First-principles data

With HSE, we obtain for BaAgAl3 (space group I4mm) a calculated energy band gap of 0.00 eV.

Calculations on orthorhombic Ru4PtNi (space group No. 65) with r²SCAN yield a calculated energy band gap of 0.00 eV.

Calculations on monoclinic RhAl (space group No. 10) with r²SCAN yield a calculated energy band gap of 0.00 eV.

Calculations on tetragonal Sr2AlTaO6 (space group No. 123) with HISS yield a calculated energy band gap of 3.33 eV.

Calculations on trigonal ZrTa2Rh9 (space group No. 164) (under uniaxial strain of -1% in the [11-20] direction) with HSE03 yield a calculated energy band gap of 0.00 eV.

Calculations on Ti3Mn (space group Immm) (at 1.5 GPa) with HSE yield a calculated energy band gap of 0.00 eV.

With HSE06+D3(BJ), we obtain for In2Sb2Te3SSe2 (space group Pm) a calculated energy band gap of 0.45 eV.

With DD-r2SCANH, we obtain for hexagonal CaTe (space group No. 194) (ε = +1.5% along [1-100], all other strain components zero) a calculated energy band gap of 2.87 eV. Experimentally, unstrained CaTe (Fm-3m) has an optical gap of 4.1 eV.

With optB88-vdW+U, we obtain for rhombohedral V2O3 (biaxially strained by -1% in the (10-10) plane) a calculated energy band gap of 0.00 eV. In the lab, unstrained V2O3 (C2/c) shows a band gap of 0.6 eV (at an unstated temperature).

Calculations on orthorhombic Ag2TiSeTe2 (space group No. 36) with HSE yield a calculated energy band gap of 0.90 eV.

Calculations on trigonal PtTiNb2S8 (space group No. 156) (biaxially strained by +2.4% in the (0001) plane) with GFN1-xTB (tight binding) (remark: doubtful: it relaxed to a cell whose proportions differ from the given one's by over 8%) yield a calculated energy band gap of 0.00 eV.

With HSEsol, we obtain for rhombohedral MgHgO2 (space group No. 166) a calculated energy band gap of 3.07 eV.

With GLLB-SC, we obtain for S (space group P3221) (-0.75% uniaxial strain along [0001]) a calculated energy band gap of 3.89 eV. Experimentally, unstrained S (native sulfur, Fddd) has a band gap of 2.6 eV (approximate).

With DD-r2SCANH+SOC, we obtain for tetragonal Cs4TlBr5 (space group No. 79) (biaxially strained by +0.5% in the (001) plane) a calculated energy band gap of 6.08 eV.

With r2SCAN+SOC, we obtain for rhombohedral W4Pt (space group No. 166) a calculated energy band gap of 0.00 eV.

With optB86b-vdW, we obtain for orthorhombic La2TaNb3Co4 (space group No. 21) a calculated energy band gap of 0.00 eV.

With HSE, we obtain for LaAuCu4 (space group F-43m) a calculated energy band gap of 0.00 eV.

With r²SCAN, we obtain for triclinic KScGeBr3Cl3 (space group No. 1) a calculated energy band gap of 3.18 eV.

With HSE, we obtain for V6RuPd (space group Pm-3) a calculated energy band gap of 0.00 eV.

With LDA, we obtain for tetragonal HfPd5Al (space group No. 123) a calculated energy band gap of 0.00 eV.

Calculations on orthorhombic Ta2Mn2Ir3Rh (space group No. 69) with HSE12 yield a calculated energy band gap of 0.00 eV.

With AM05, we obtain for cubic Ba2RuInO6 (space group No. 225) (biaxially strained by +1% in the (111) plane) (remark: not the ground state) a calculated energy band gap of 0.20 eV.

Calculations on GaAlN2 (space group I-42d) with HSE yield a calculated energy band gap of 4.24 eV.

With HSE, we obtain for rhombohedral MgCdHg3S5 (space group No. 160) a calculated energy band gap of 1.11 eV.